Formula; Space group; System; Method; Remark; Result; experimental value
hexagonal nickel selenide(10-10) slab; -; t_film = 12.6 Å; DFT-PBEsol; -; electronic DOS in a window of about ±0.2 eV centered on the Fermi energy 0.667 states/eV per atom; -
β-tin silicon(110) slab; -; t_film = 6.8 Å; DFT-PBE; -; surface energy per unit area 1.12 J/m²; Si (Fd-3m): surface energy = 1.81 J/m² (single crystal, (110) face, double cantilever beam)
ordered In0.5Ga0.5As0.5Sb0.5(11-20) slab; R3m, No. 160; t_film = 4.3 Å; WC; doubtful: it includes the strain energy of another functional's geometry; surface energy per unit area 0.36 J/m²; -
AuCuSn2; P-6m2, No. 187; -; DFT-PBE; -; "elastic constant C33 135.7 GPa; elastic constant C44 38.75 GPa"; -
gamma-CuBr; F-43m; (110) surface, 12.1 Å film; DFT-PBE; -; conduction band minimum below the vacuum level 4.04 eV; -
ordered W0.5Mo0.5Se2; P-3m1, No. 164; neutral Se antisite on the Mo site (Se_Mo), supercell of 36 atoms; PBE+D3(BJ); doubtful; "M_tot per cell 0.105 Bohr magnetons; maximum site-projected spin moment 0.029 Bohr magnetons"; -
alpha-gallium oxide(0001) slab; R-3c, No. 167; t_film = 11.2 Å; DFT-PBEsol; -; "mean nearest-neighbor separation 1.889 angstrom; z_max − z_min of the slab's atomic positions 9.143 angstrom; minimum atomic pair distance r_min 1.782 angstrom"; -
ordered Si0.125Ge0.875; P3m1, No. 156; -; DFT-PBEsol; -; "a-axis length 3.983 angstrom; c lattice constant 13.03 angstrom"; -
HfSe4Ta; P2/m, No. 10; 2D sheet, 4L; DFT-PBEsol; -; calculated E_gap 0.00 eV; -
Ga4Na; -; thin film exposing the (100) face, thickness of about 8 Å, with substitution of the outermost Ga by In; optB88-vdW; -; workfunction 4.03 eV; -
CuIr; P4/mmm, No. 123; neutral Cu-site vacancy (V_Cu), 32-atom supercell, Cu-rich conditions; DFT-PBEsol; -; defect formation enthalpy ΔHf 1.65 eV; -
L12 LaTl3(111) slab; Pm-3m, No. 221; t_film = 11.1 Å; DFT-PBEsol; -; "mean nearest-neighbor separation 3.320 angstrom; z_max − z_min of the slab's atomic positions 8.378 angstrom; minimum atomic pair distance r_min 3.284 angstrom"; -
ordered Fe3Al0.5In0.5C; Fm-3m, No. 225; Fe-site Hf (Hf_Fe), Hf doping level: 8.33%; DFT-PBEsol; -; "electronic DOS in a window of about ±0.4 eV centered on the Fermi energy 0.981 states/eV per atom; spin polarization ratio near the Fermi energy -29.11 %; M_tot per cell 13.1 Bohr magnetons; maximum site-projected spin moment 1.639 Bohr magnetons"; -
ordered Ge0.5Si0.5O2(001) slab; P21, No. 4; t_film = 7.1 Å; DFT-PBE; -; surface energy per unit area 1.45 J/m²; -
ordered Bi2S1.5Te1.5; Cm, No. 8; -; DFT (LDA); -; effective mass of electrons 0.40 m0; -
BiGaIn2O6; R3, No. 146; neutral Bi antisite on the In site (Bi_In) (site 1 of 2), 30-atom cell, μi = μi(pure element); DFT (LDA); doubtful: it includes the strain energy of another functional's geometry; defect formation enthalpy ΔHf 0.82 eV; -
ordered Mg0.5Cd0.25Zn0.25O; Pm, No. 6; -; DFT-PBEsol; -; "a-axis length 5.314 angstrom; lattice parameter b 3.323 angstrom; c lattice constant 5.841 angstrom; ∠(a, c) of the conventional cell 90.42 deg"; -
S4SnV; P2/m, No. 10; 2D sheet, 1 ML; DFT-r2SCAN; -; "electronic DOS in a window of about ±0.2 eV centered on the Fermi energy 0.327 states/eV per atom; spin polarization ratio near the Fermi energy 82.74 %; maximum site-projected spin moment 1.052 Bohr magnetons"; -
Cd6SSe3Te2; P3m1; -; DFT-r2SCAN; -; "a-axis length 4.410 angstrom; c lattice constant 21.62 angstrom"; -
ordered Ge0.875Sn0.125; P3m1, No. 156; neutral Ge-site vacancy (V_Ge) (site 7 of 7), supercell of 32 atoms; DFT-PBEsol; -; "mean outward relaxation of the nearest neighbours around the defect -0.400 angstrom; displacement d_max of the most displaced host atom 0.533 angstrom"; -
AgAlLi2N2(100) slab; Pmn21, No. 31; t_film = 6.4 Å; DFT-PBE; doubtful: the cells may differ in a second way, such as a distortion that only some of them made, so their differences needn't come from the stated change; "mean nearest-neighbor separation 1.925 angstrom; z_max − z_min of the slab's atomic positions 6.605 angstrom; minimum atomic pair distance r_min 1.809 angstrom"; -
4H-gallium selenide; -; neutral Se-site vacancy (V_Se) (site 3 of 4), 48-atom supercell, Ga-rich conditions; PET-OMat-S+D3(BJ) (machine-learned potential); -; defect formation enthalpy ΔHf 1.67 eV; -
CWZr(11-20) slab; P3m1, No. 156; t_film = 7.9 Å; PET-MAD-S 1.6 (machine-learned potential); -; surface energy per unit area 2.93 J/m²; -
carbon; R-3m, No. 166; 2D sheet, 2L; optB86b-vdW; -; cleavage energy 0.45 J/m²; -
zirconia; P42/nmc, No. 137; O-site N (N_O), N doping level: 25%; HSE06@PBE; doubtful; calculated maximum gap around the Fermi energy 1.699 eV; undoped ZrO2 (tetragonal, P42/nmc): band gap = 5.8 eV
ordered Sn0.25Ge0.75O2; Cmmm, No. 65; neutral Ge-site vacancy (V_Ge) (site 1 of 2), 24-atom cell, μi = μi(pure element); DFT-PBEsol; -; defect formation enthalpy ΔHf 11.61 eV; -
ordered Sn0.5Si0.5O2(110) slab; C2221, No. 20; t_film = 15.3 Å; r2SCAN+D3(BJ); -; calculated E_gap 3.20 eV; -
spinel cadmium chromium sulfide; Fd-3m, No. 227; -; PBE0; -; "calculated maximum gap around the Fermi energy 2.344 eV; calculated HOMO-LUMO gap 2.344 eV; maximum site-projected spin moment 3.040 Bohr magnetons"; optical gap = 1.57 eV (optical absorption edge at room temperature), ordered moment = 3 μB (normal cubic spinel, single crystal, for Cr, 2 K, SQUID magnetometry)
Sc4InN5; I4/m; (001) surface, 9.1 Å film; DFT-PBE; -; "mean nearest-neighbor separation 2.206 angstrom; z_max − z_min of the slab's atomic positions 6.923 angstrom; minimum atomic pair distance r_min 2.176 angstrom"; -
AsClGa2; Pmn21, No. 31; -; revPBE+D3(BJ); doubtful: the cell's symmetry or starting geometry may have kept it from a lower structure; electronic DOS in a window of about ±0.2 eV centered on the Fermi energy 0.049 states/eV per atom; -
MgZn2S3; -; (010) film, about 12 Å thick ({110} on the underlying cubic axes), with Se for the outermost S; DFT (LDA); -; "mean nearest-neighbor separation 2.314 angstrom; z_max − z_min of the atomic positions 10.29 angstrom; first-neighbor distance from a substitutional site to the film's host atoms 2.336 angstrom"; -
Si4Ge3C; P-43m; As substituting for Ge, 1 in 12; DFT-PBE; -; substitution energy 0.02 eV; -